We ran PBE0 on BaHo2CuO5 (space group Pnma) (remark: 4f levels left out) and found that its computed band gap is 4.55 eV.

When half-Heusler titanium nickel tin is calculated with HSE06, corrected for spin-orbit coupling, the computed band gap is 0.60 eV.

As measured, C (Fd-3m) has a band gap of 5.3 eV (diamond, 0 K). When diamond (carbon) is calculated with PBE0, the computed band gap is 6.08 eV.

We ran PBE on α-beryllium chloride (space group Ibam) and found that its computed band gap is 6.24 eV.

Experimentally, Y3Sc2Al3O12 (Ia-3d) has a band gap of 6.0 eV (garnet, 298 K). When YSAG (yttrium scandium aluminum garnet) (on the r2SCAN structure) is calculated with HSE06 with spin-orbit coupling, the computed band gap is 6.11 eV.

We ran DD-r2SCANH with spin-orbit coupling on Li2ZnGe (space group F-43m) (on the r2SCAN structure) and found that its computed band gap is 0.37 eV.

When PbBrF (space group P4/nmm) is calculated with B3LYP (remark: it relaxed far from the starting structure), the computed band gap is 4.31 eV.

Experiment gives InSe (R3m) a band gap of 1.26 eV (300 K, Photoluminescence). When rhombohedral indium monoselenide is calculated with B3LYP (remark: it relaxed far from the starting structure), the computed band gap is 2.09 eV.

Measurements on KCu3S2 (C2/m) find a band gap of 1.46 eV (powder, UV-vis absorption). When KCu3S2 (space group C2/m) is calculated with vdW-DF2 (remark: it relaxed far from the starting structure), the computed band gap is 0.14 eV.

Experimentally, CoGa2O4 (spinel, Fd-3m) has an optical gap of 3.55 eV (single crystal, ellipsometry). When cobalt gallate (CoGa₂O₄) (space group Imma) (on the r2SCAN+U structure) is calculated with G0W0 from HSE06 with spin-orbit coupling, the computed band gap is 3.33 eV.

As measured, Tl2TeI6 (P21/c) has an optical gap of 1.47 eV (optical). We ran r2SCAN-L on Tl₂TeI₆ (space group P2₁/c) and found that its computed band gap is 1.68 eV.

Measurements on TlCl (Pm-3m) find a band gap of 3.2 eV (cubic). We ran PBEsol on TlCl (space group Pm-3m) and found that its computed band gap is 1.79 eV.